ordered Si0.5Sn0.5 (Fm-3m) / DFT-PBEsol / volume: 21.8 Å^3/atom
NiAs-type CrAs (P63/mmc) / DFT-PBEsol / volume: 15.4 Å^3/atom; vs measured: CrAs (Pnma): volume = 15.57 Å³/atom (diffraction)
CoCu3 intermetallic (Pmmm), (001)-plane biaxial strain: +1% / MEAM (force field) / volume: 11.9 Å^3/atom
Sr2HfRuO6 (strontium hafnium ruthenium oxide) (C2/m) / DFT (r2SCAN) / volume: 12.9 Å^3/atom
ordered Ba0.5Sr0.5F2 (P4/mmm), (100)-plane biaxial strain: +1% / PET-MAD-S 1.6 (machine-learned potential) / volume: 18.2 Å^3/atom
orthorhombic NiSi (Pnma) / GFN1-xTB (tight binding) (remark: doubtful: it relaxed to a cell whose proportions differ from the given one's by over 8%) / volume: 13.9 Å^3/atom; vs measured: volume = 12.09 Å³/atom (diffraction)
LaCu2In intermetallic (Fm-3m), ε_[111] = -3%, uniaxial / WC / volume: 19.1 Å^3/atom; vs measured: unstrained LaCu2In (Fm-3m): volume = 20.14 Å³/atom (diffraction)
L10 AuCu (P4/mmm), (001)-plane biaxial strain: +1% / EAM (force field) / volume: 14.4 Å^3/atom; vs measured: unstrained AuCu (P4/mmm): volume = 14.39 Å³/atom (diffraction)
B2NP (P-4m2) / MACE-MPA-0 (machine-learned potential) (remark: doubtful: it relaxed to a cell whose proportions differ from the given one's by over 8%) / volume: 8.8 Å^3/atom
PbSnO2 (lead tin oxide) (P4/nmm), (001)-plane biaxial strain: -0.8% / PBE+D3(BJ) / volume: 18.9 Å^3/atom
ordered Sn0.2Si0.8C (R3m), (10-10)-plane biaxial strain: +2% / PET-OMat-S (machine-learned potential) / volume: 12.0 Å^3/atom
Ta2NbWC4 (tantalum niobium tungsten carbide) (P-6m2) / DFT (r2SCAN) / volume: 11.3 Å^3/atom
La4BiSb (lanthanum bismuth antimonide) (Cmmm) / DFT-PBE / volume: 33.7 Å^3/atom
Mg2CeCu9 intermetallic (P6_3/mmc) / DFT (LDA) / volume: 13.7 Å^3/atom
HfZr3O8 (C222) / SevenNet-l3i5 (machine-learned potential) / volume: 14.7 Å^3/atom
KLiNb2O6 (R32), at 3 GPa / DFT-PBE / volume: 12.0 Å^3/atom
NbRe intermetallic (Cmmm) / DFT (r2SCAN) / volume: 16.1 Å^3/atom
HfC (hafnium carbide) (P6_3mc), (0001)-plane biaxial strain: -1% / DFT-PBE / volume: 15.7 Å^3/atom
ordered CdS0.75Se0.25 (P3m1), at a pressure of 8 GPa / DFT (LDA) / volume: 22.7 Å^3/atom
M'-YTaO4 (P2/c), (010)-plane biaxial strain: -1% / PET-OMat-S (machine-learned potential) / volume: 12.5 Å^3/atom; vs measured: unstrained YTaO4 (P2/c): volume = 12.22 Å³/atom (diffraction)
α-Mg / PET-OMAD-S (machine-learned potential) / volume: 22.4 Å^3/atom; vs measured: volume = 23.79 Å³/atom (diffraction)
Ga6AlAs6Sb (Cm), (001)-plane biaxial strain: +1.6% / GFN1-xTB (tight binding) / volume: 24.8 Å^3/atom
TaAs2 (tantalum arsenide) (C2/m) / DFT-PBEsol / volume: 17.7 Å^3/atom
Bi5SbSe4Te5 (Cm), (001)-plane biaxial strain: -1.2% / GFN1-xTB (tight binding) / volume: 27.9 Å^3/atom